A (100)-oriented surface of CdHg2SeTe2 in Imm2 (t_film = 6.8 Å) was studied in r2SCAN, where its average nearest-neighbor distance equals 2.719 Å, its film thickness (nucleus to nucleus) equals 5.086 Å and its minimum atomic pair distance r_min equals 2.610 Å.
Within r²SCAN+D3(BJ)+SOC, a neutral Mg-on-Rh antisite in MgRh3Zn2O8 in R-3m (cell size N_atoms = 28) is found to have an electronic DOS in a window of about ±0.4 eV centered on the Fermi energy of 0.546 states/eV per atom.
Within LDA, a S dopant on an As site (site 2 of 2) in In5P2As3 in F222 (1 out of 9) (remark: doubtful: it includes the strain energy of another functional's geometry) is found to have a substitution energy E_sub of -0.1 eV.
TaNb2VS10 in Pm was studied in LDA (remark: doubtful: it includes the strain energy of another functional's geometry), where its E_form equals -0.7 eV atom⁻¹.
A (110)-oriented surface of Sc5Pd4Zn in P4/mmm (t_film = 9.2 Å) was studied in HSE06 (remark: doubtful), where its electronic DOS in a window of about ±0.2 eV centered on the Fermi energy equals 0.457 states/eV per atom.
Within r²SCAN+D3(BJ), a neutral missing H atom in PH4Br in P4/nmm (cell size N_atoms = 48) is found to have a theoretical widest DOS gap near the Fermi level EF of 3.003 eV and a theoretical gap between the highest occupied and lowest unoccupied levels of 1.176 eV.
Within r2SCAN, a Te dopant on a Sb site in BaZn2Sb2 in I4/mmm (1 out of 10) is found to have a substitution energy E_sub of -0.4 eV.
Ca2Cu3Zn in P63/mmc was studied in MACE-MPA-0 (machine-learned potential), where its bulk modulus B equals 55 GPa.
Within PET-OMAD-S+D3(BJ) (machine-learned potential), the (100) surface of Ba2YTaO6 in I4/m (5.9 Å film) is found to have a surface energy per unit area of 1.4 J/m^2.
A Cl dopant on an O site (4-fold site) in BaTiAs2O8 in P-3 (1 out of 24) was studied in PBEsol, where its substitution energy E_sub equals 2.0 eV.
lautite (CuAsS) in Pnma was studied in vdW-DF3-opt2 (remark: doubtful: it includes the strain energy of another functional's geometry), where its E_form equals -0.2 eV atom⁻¹. In the lab, it shows a formation enthalpy of -64.11 kJ/mol, or -0.2215 eV/atom (298 K, EMF with Cu+ solid electrolyte).
Within SCC-DFTB (tight binding), a neutral Si vacancy (site 5 of 7) in Si in P2221 (72-atom cell, from the pure elements) is found to have an E_form of 3.9 eV.
Within rVV10, BiSbTe3 in Pmn21 is found to have an E_form of -0.1 eV atom⁻¹.
A Fe dopant on a Ni site in L12 PtNi3 (1 out of 24) was studied in PBEsol+DMFT, where its largest long-lived d-shell local moment in the paramagnetic state equals 2.654 μB and its instantaneous d-shell moment (maximum over sites) equals 2.853 μB.
The (10-11) surface of HfCu2 in P6/mmm (20.1 Å film) was studied in PBEsol, where its electronic DOS in a window of about ±0.2 eV centered on the Fermi energy equals 0.575 states/eV per atom.
Within HSE06, a neutral Y vacancy in Ca3YPt4 in I4/mmm (32-atom cell) is found to have an electronic DOS in a window of about ±0.4 eV centered on the Fermi energy of 0.208 states/eV per atom.
Within MVS, a neutral Cu-on-La antisite in LaCu2InO4 in P-3m1 (cell size N_atoms = 32) is found to have a net spin magnetic moment per cell of 2 μB and a largest atomic spin magnetic moment of 0.797 μB.
A (010)-oriented surface of Al2PN in Cm (t_film = 10.4 Å) was studied in PBEsol, where its ionization potential equals 5.6 eV.
A neutral He interstitial in MnTiF6 in Fm-3m (32-atom cell, μi = μi(pure element)) was studied in r²SCAN+rVV10, where its E_form equals 0.0 eV.
Within SevenNet-0 (machine-learned potential), Cu substituting for Ge in GeAs2Te4 in R-3m (1 in 4) (remark: doubtful: it includes the strain energy of another functional's geometry) is found to have a substitution energy E_sub of 0.3 eV.
A neutral missing Se atom (3-fold site) in Sb4Se3 in R-3m (cell size N_atoms = 28) was studied in r²SCAN+D3(BJ), where its theoretical gap between the highest occupied and lowest unoccupied levels equals 0.000 eV.
Within sX-LDA, Y substituting for La in LaCu4In in F-43m (12.5% Y) is found to have a theoretical gap between the highest occupied and lowest unoccupied levels of 0.000 eV.
Within LDA, AgGeSeS2 in C2/m is found to have a theoretical band gap of 0.0 eV.
Within TM, Mn5Ge3 in Im-3m (remark: doubtful: it includes the strain energy of another functional's geometry) is found to have an E_form of -0.2 eV atom⁻¹.
Within MVS, WSnS3Te in Imm2 is found to have a theoretical band gap of 0.0 eV.
Within HSE06, a neutral Si vacancy in Ta2TiC2Si in I4mm (30-atom cell) is found to have an electronic DOS in a window of about ±0.4 eV centered on the Fermi energy of 0.298 states/eV per atom.
Within BEEF-vdW, the (0001) surface of MgNi2Cu3 in R-3m (12.5 Å film) is found to have a work function Φ of 4.3 eV.
A (110)-oriented surface of MnAgZn in P4/nmm (t_film = 5.9 Å) was studied in PBEsol, where its work function Φ equals 4.6 eV.
A Bi dopant on a Si site (site 4 of 4) in Ti4RuNi3Si4 in Pm (1 out of 8) was studied in SOGGA, where its electronic DOS in a window of about ±0.4 eV centered on the Fermi energy equals 0.678 states/eV per atom.
A (110)-oriented surface of Zr4PtCu in P4/mmm (t_film = 9.3 Å) was studied in HSE06, where its electronic DOS in a window of about ±0.2 eV centered on the Fermi energy equals 0.706 states/eV per atom.
Within r²SCAN+rVV10, MgYNiCu in F-43m is found to have an electronic DOS in a window of about ±0.2 eV centered on the Fermi energy of 0.652 states/eV per atom and an average vF of 5.654 10⁵ m/s.
Within HSE06, the (010) surface of Pb2HgS2I2 in C2/m (6.6 Å film) is found to have a theoretical minimum direct band gap of 2.701 eV.